DFT results

## CGeSnTa (Pmm2)
MACE-MPA-0 (machine-learned potential) results
remark: doubtful: it relaxed to a cell whose proportions differ from the given one's by over 8%
volume: 19.8 Å3/atom

## AgAsF₄ (Cmmm)
PET-MAD-S 1.6 (machine-learned potential) results
volume: 15.9 Å3/atom

## Y (Fm-3m), at 6 GPa
PET-MAD-S 1.6 (machine-learned potential) results
volume: 28.5 Å3/atom
experimental value: Y (P63/mmc) at ambient pressure: volume 33.01 Å³/atom (diffraction)

## In6Se7 (P21/m), at 1.5 GPa
DFT-PBEsol results
volume: 24.5 Å3/atom
experimental value: In6Se7 (P21) at ambient pressure: volume 25.55 Å³/atom (diffraction)

## GaInSeTe (P3m1)
PET-OMat-S+D3(BJ) (machine-learned potential) results
volume: 29.7 Å3/atom

## calcite-type cadmium carbonate
DFT-PBE results
volume: 12.1 Å3/atom
experimental value: volume 11.39 Å³/atom (diffraction)

## Cu₂Pt (P3̄m1)
DFT-PBEsol results
volume: 12.8 Å3/atom

## CdSiCS (P3m1), -1.5% uniaxial strain along [0001]
SevenNet-0 (machine-learned potential) results
volume: 15.9 Å3/atom

## aluminium tantalate (Pbcn), -1% biaxial strain parallel to (100)
PET-OMat-S (machine-learned potential) results
volume: 10.2 Å3/atom
experimental value: unstrained AlTaO4 (Pbcn): volume 10.06 Å³/atom (diffraction)

## rock-salt InN (Fm-3m)
DFT (LDA) results
volume: 12.4 Å3/atom
experimental value: InN (P63mc): volume 15.39 Å³/atom (diffraction)

## Ge₅PbSn₂ (P3m1)
PET-OMat-S (machine-learned potential) results
volume: 29.3 Å3/atom

## wurtzite cadmium telluride (P6₃mc), uniaxial [0001] strain of -0.5%
DFT-PBE results
volume: 36.2 Å3/atom
experimental value: unstrained CdTe (F-43m): volume 34.01 Å³/atom (diffraction)

## tin(IV) sulfide (Fd3̄m), uniaxial [110] strain of +2%
revTPSS results
volume: 23.7 Å3/atom

## GeTa (F4̄3m)
PET-MAD-S 1.6 (machine-learned potential) results
volume: 24.5 Å3/atom

## W2MoN3 (P-6m2)
rSCAN results
volume: 10.2 Å3/atom

## strontium hafnate (P4/mbm), -4.5% biaxial strain parallel to (110)
PET-OMAD-S (machine-learned potential) results
volume: 12.6 Å3/atom

## O₆PbSrZr₂ (Amm2)
MACE-MPA-0 (machine-learned potential) results
volume: 15.1 Å3/atom

## AlAsIn₂P₂ (Cm)
DFT-PBEsol results
volume: 24.4 Å3/atom

## N₄TaTi₂W (P3m1), uniaxial [0001] strain of +0.8%
DFT-PBEsol results
volume: 10.0 Å3/atom

## 8H-silicon carbide, +2% biaxial strain parallel to (0001)
PET-OMAD-S (machine-learned potential) results
volume: 10.7 Å3/atom
experimental value: unstrained SiC (8-layer polytype, P63mc): volume 10.34 Å³/atom (diffraction)

## Ga₅InP₅Sb (P3m1)
DFT (LDA) results
volume: 21.8 Å3/atom

## MoS₃TeW (P3m1), -1.5% biaxial strain parallel to (0001)
MACE-MPA-0+D3(BJ) (machine-learned potential) results
volume: 18.8 Å3/atom

## alpha-C₂SiTi₃, uniaxial [11̄00] strain of -0.5%
PET-OMat-S (machine-learned potential) results
volume: 12.1 Å3/atom
experimental value: unstrained C2SiTi3 (P63/mmc): volume 12.06 Å³/atom (diffraction)

## AlCr₄N₃ (P6₃/mmc)
DFT-PBEsol results
volume: 9.7 Å3/atom

## PtSeTe (P3m1)
DFT (LDA) results
volume: 21.4 Å3/atom

## HfN₂Ru (P4/mmm)
DFT-PBE results
volume: 10.8 Å3/atom

## AuZn₂ (I4/mmm), uniaxial [110] strain of +2.25%
vdW-DF-cx results
volume: 15.1 Å3/atom

## ordered W₀.₅Mo₀.₅Se₂ (P6̄m2), +1% biaxial strain parallel to (0001)
GFN1-xTB (tight binding) results
volume: 19.7 Å3/atom

## ordered Cd₀.₂₅Zn₀.₇₅O (Amm2), +3% biaxial strain parallel to (001)
DFT-PBE results
volume: 13.6 Å3/atom

## AlCuNiRu (P4mm), uniaxial [001] strain of -2%
DFT-PBEsol results
volume: 12.0 Å3/atom

## PdSi₄TiZr₂ (Pm), +2.4% biaxial strain parallel to (010)
PET-OMAD-S (machine-learned potential) results
volume: 16.5 Å3/atom

## Ga₂GeO₇Si (Cm)
DFT-PBE results
volume: 11.5 Å3/atom